Computed values

compound  space group  case  measured  functional  remark  result
TaWMo2Se8  Pmm2  +2.4% biaxial strain in the (010) plane  -  GFN1-xTB (tight binding)  -  volume per atom 20 Å3/atom
monoclinic GeO2Pb  Cm, #8  at a pressure of 4 GPa  -  PBE0@PBE  -  theoretical minimum direct energy gap 2.663 eV
GeBi3SbS7  P3m1  -  -  rVV10  -  formation energy from the elements -0.4 eV atom⁻¹
orthorhombic FeHSe2  Pnnm, #58  (001) plane strained biaxially by +1%  -  GGA-PBE  -  theoretical band gap 0.0 eV
SiS2-type beryllium bromide  -  -  volume = 26.77 Å³/atom (diffraction)  MACE-MPA-0+D3(BJ) (machine-learned potential)  -  volume per atom 27 Å3/atom
NbP  P-6m2  -  -  SCAN  -  volume per atom 16 Å3/atom
TaNb3As2Sb2  Pmm2  -  -  SevenNet-l3i5 (machine-learned potential)  without LO-TO splitting  highest-frequency Γ mode without LO–TO splitting 252 1/cm
berthierite (FeS4Sb2)  -  -2.4% uniaxial strain parallel to [100]  FeS4Sb2 (orthorhombic berthierite, Pnma): a = 11.385, b = 3.765, c = 14.147 Å (Pnma setting, powder XRD, on the paper's own axes); unstrained FeS4Sb2 (berthierite, Pnma): density = 4.66 g/cm³ (calculated from cell data, X-ray cell)  r²SCAN  doubtful  unit-cell edge length a 11.04 Å; length of lattice vector b 3.663 Å; unit-cell parameter c 13.96 Å; crystallographic density Dx 5.031 g/cc; mean nearest-neighbour distance 2.363 Å; shortest center-to-vertex distance in the S coordination polyhedron 2.246 Å